First-principles data

We ran PBEsol+D3(BJ) on Br (C2/m) (at 6 GPa) and found that its average volume per atom is 24 Å³ per atom. Measurements on Br (Cmce) at ambient pressure find a volume of 32.99 Å³/atom (170 K, diffraction). When delafossite CuInO2 (strained +1.5% in shear between [1-100] and [11-20]) is calculated with r2SCAN+D3(BJ)+SOC, the electron effective mass m* is 0.51 mₑ. When rhombohedral lanthanum indium sulfide LaInS2 (R-3m) (1 GPa) is calculated with MS2, the hole conductivity effective mass (directional harmonic mean) is 0.383 mₑ. When Co2B (P63/mmc) (on the lattice of Pt2B) is calculated with r2SCAN+SOC, the density of states N(E) averaged over approximately E_F ± 0.2 eV is 0.729 states/eV per atom, the maximum spin magnetic moment on a single atom is 1.556 Bohr magnetons and the maximum on-site orbital magnetic moment (absolute value) is 0.091 Bohr magnetons. Experiment gives unstrained Co2B (I4/mcm) an ordered moment of 0.81 μB (single crystal, for Co, magnetometry). When triclinic CsRbLi2GeO4 (P-1) (using the CsRbLi2SiO4 cell parameters) is calculated with DFT-HSE06, the theoretical E_g^dir is 5.859 eV. We ran QSGW on orthorhombic lead tin magnesium telluride PbSnMgTe3 (Imm2) (under biaxial strain of +1% in the (100) plane) and found that its theoretical energy gap is 0.5 eV. We ran MS-B86bl on TlCoCl3 (P63/mmc) (spins up-up-down-down) and found that its maximum spin magnetic moment on a single atom is 2.577 Bohr magnetons and its ΔE with respect to the parallel-spin start is -31.48 meV per Co atom. When monoclinic ordered K0.25Li0.75HSe (P2) is calculated with DFT-HSE06, the average volume per atom is 21 Å³ per atom. When tetragonal thallium manganese tin telluride Tl2MnSnTe4 (I-42m) (under biaxial strain of -2% in the (001) plane) is calculated with PBEsol+SOC, the net spin moment is 0.0 Bohr magnetons per atom. We ran DFT-r2SCAN on rhombohedral hafnium tantalum niobium carbide HfTa2NbC3 (R3m) and found that its calculated density is 12.44 g/cm³, its average nearest-neighbor distance is 2.216 Å, its length of lattice vector a is 3.156 Å, its c is 31.07 Å and its mean Nb-site bond distance (CN = 3) is 2.162 Å. We ran MACE-MPA-0 (machine-learned potential) on orthorhombic Cr-Co compound Cr5Co (Cmmm) (remark: not the ground state; without LO-TO splitting) and found that its highest Γ-point phonon frequency is 245 1/cm. We ran DFT-HSE06 on hexagonal Sr-Al-Zn compound SrAl6Zn4 (P-6m2) and found that its average volume per atom is 18 Å³ per atom. We ran HSEsol+SOC on tetragonal Ti-Au-Al-Tl compound Ti2Au2AlTl (P-4m2) and found that its elastic Debye temperature θ_D is 285.6 K. When rhombohedral ordered Ta0.2Nb0.8N (R-3m) (6 GPa) is calculated with DFT-r2SCAN, the length of lattice vector a is 3.101 Å, the c is 37.97 Å, the calculated density is 9.808 g/cm³ and the average nearest-neighbor distance is 2.183 Å. When orthorhombic Cd-Lu-Pt compound Cd2LuPt (Cmcm) (using the Cd2LaPt cell parameters) is calculated with DFT-r2SCAN, the density of states N(E) averaged over approximately E_F ± 0.2 eV is 0.451 states/eV per atom. We ran DFT-PBEsol on orthorhombic iron nickel silicide Fe5Ni4Si3 (Imm2) and found that its average volume per atom is 11 Å³ per atom. We ran DFT-PBEsol on rhombohedral BaNiTe2O8 (R-3) (↑↑↓ spin order) and found that its maximum spin magnetic moment on a single atom is 1.486 Bohr magnetons and its energy relative to the FM-initialized state is -1.519 meV per Ni atom. When trigonal ZrSnSe2Te2 (P-3m1) (under biaxial strain of +1.5% in the (0001) plane) is calculated with r2SCAN+D3(BJ), the average volume per atom is 30 Å³ per atom. We ran DFT (LDA) on orthorhombic Sr-Ni-Au-Al compound Sr2NiAuAl4 (Amm2) (remark: doubtful: it includes the strain energy of another functional's geometry) and found that its enthalpy of formation is -0.5 eV atom⁻¹. When CoAu2NiIn (P3m1) is calculated with DFT-PBEsol, the density of states N(E) averaged over approximately E_F ± 0.2 eV is 1.242 states/eV per atom, the spin polarization around the Fermi energy is -60.28 % and the maximum spin magnetic moment on a single atom is 1.316 Bohr magnetons. We ran DFT-r2SCAN on rhombohedral Ni-Au-In compound Ni2AuIn4 (R-3m) and found that its bulk modulus K is 92 GPa. When PuSi2 (Cmmm) is calculated with DFT-PBEsol (remark: doubtful: the average over energy may be far from the value at the Fermi level itself, and can even change the other way), the density of states N(E) averaged over approximately E_F ± 0.4 eV is 1.704 states/eV per atom. We ran r2SCAN+SOC on orthorhombic Ca-La-Ga-Pb compound CaLaGaPb (Amm2) and found that its density of states N(E) averaged over approximately E_F ± 0.2 eV is 0.499 states/eV per atom and its average Fermi velocity is 3.313 10⁵ m/s. We ran r2SCAN+D3(BJ) on monoclinic C16H6Cl2N4 (P21/c) (2 GPa) (remark: without LO-TO splitting) and found that its highest Γ-point phonon frequency is 3219 1/cm. We ran PET-OMat-S (machine-learned potential) on tetragonal Mg-Y-Ag compound MgY2Ag (P4/mmm) and found that its softest optical mode frequency at q = 0 (negative if unstable) is 84.89 1/cm. We ran EAM (force field) on rhombohedral Ni-Pt-Cu compound Ni3PtCu3 (R3m) and found that its single-crystal elastic constant C44 is 52.99 GPa, its Hill-averaged Poisson ratio is 0.320, its longitudinal wave velocity of the polycrystalline aggregate is 4.463 km s⁻¹, its polycrystalline shear wave velocity is 2.297 km s⁻¹ and its elastic Debye temperature θ_D is 336.6 K. When triclinic AlGa4NP4 (P1) (under biaxial strain of -1.6% in the (001) plane) is calculated with DFT-PBEsol, the electron effective mass m* is 0.34 mₑ. We ran DFT-PBEsol on rhombohedral Ca-Sn-Bi compound CaSn2Bi2 (R-3m) and found that its density of states N(E) averaged over approximately E_F ± 0.2 eV is 0.096 states/eV per atom, its Voigt–Reuss–Hill shear modulus is 22.80 GPa, its Young's modulus E in the Hill approximation is 57.38 GPa, its single-crystal elastic constant C11 is 77.08 GPa, its single-crystal elastic constant C12 is 24.26 GPa and its single-crystal elastic constant C13 is 28.45 GPa. When rhombohedral scandium indium sulfide ScIn2S4 (R-3m) (using the ScIn2Se4 cell parameters) is calculated with rev-vdW-DF2, the density of states N(E) averaged over approximately E_F ± 0.2 eV is 0.542 states/eV per atom. We ran PET-OMAD-S (machine-learned potential) on monoclinic In-Sn compound In8Sn3 (C2/m) and found that its enthalpy of formation is 0.0 eV atom⁻¹. When tetragonal strontium rhodium silicide SrRh2Si2 (I4/mmm) is calculated with DFT-PBEsol, the single-crystal elastic constant C33 is 128.8 GPa, the single-crystal elastic constant C44 is 81.60 GPa, the maximum phonon frequency at Γ (simulation cell) is 368.0 1/cm, the Hill-averaged Poisson ratio is 0.213, the longitudinal wave velocity of the polycrystalline aggregate is 5.645 km s⁻¹ and the polycrystalline shear wave velocity is 3.409 km s⁻¹. We ran DFT-r2SCAN on tetragonal Au-Ag compound AuAg4 (I4/mmm) and found that its single-crystal elastic constant C33 is 136.6 GPa, its single-crystal elastic constant C44 is 42.02 GPa, its Hill-averaged Poisson ratio is 0.378, its longitudinal wave velocity of the polycrystalline aggregate is 3.555 km s⁻¹, its polycrystalline shear wave velocity is 1.574 km s⁻¹ and its elastic Debye temperature θ_D is 204.5 K.